First-principles data

tetragonal ZrTaC2 (#99), in the unit cell of TiTaC2 by MS2 -> electronic DOS in a window of about ±0.4 eV centered on the Fermi energy 0.245 states/eV per atom
K2MnH5 (P4/mmm) by HISS (remark: not the ground state) -> net spin moment 0.00 μ_B/atom
monoclinic Ba4SiGeS4Se4 (#6), uniaxial strain ε = +1.5% along [010] by AM05 -> calculated bandgap 2.19 eV
hexagonal MoVS4 (#187) by rVV10 -> electronic DOS in a window of about ±0.2 eV centered on the Fermi energy 0.273 states/eV per atom, spin polarization near the Fermi level -61.15 %, maximum site-projected spin moment 0.783 Bohr magnetons
orthorhombic Ca3SiO (#74), ε_biax = -1% in the (001) plane by r2SCAN+D3(BJ) -> calculated bandgap 0.21 eV [experiment: unstrained Ca3SiO (Imma): band gap = 0.87 eV (powder, diffuse reflectance)]
CsNaOsO4 (I-4), on the lattice of RbNaOsO4 by HSE06 (remark: without LO-TO splitting) -> highest optical phonon frequency at Γ 937 cm-1
orthorhombic Cs2Li4BiSb (#25) by r2SCAN+D3(BJ) -> highest zone-center phonon frequency of the computed cell 398.6 cm-1
tetragonal Hf3Mo2Pd (#123) by r2SCAN -> ΔE_f -0.29 eV atom⁻¹
cubic Li4Cl3Br (#221), +2.4% biaxial strain parallel to (001), zero out-of-plane strain by PBEsol -> calculated lowest direct bandgap 5.657 eV
monoclinic Ca2LaTaO6 (#12) by HSE06 -> ΔE_f -3.17 eV atom⁻¹
tetragonal Lu4Au3Li (#123) by HSE12s -> calculated bandgap 0.00 eV
monoclinic Mn2HgSeTe2 (#8) by HSE06 (remark: not the ground state) -> mean distance between the manganese site and the 4 closest atoms 2.703 Å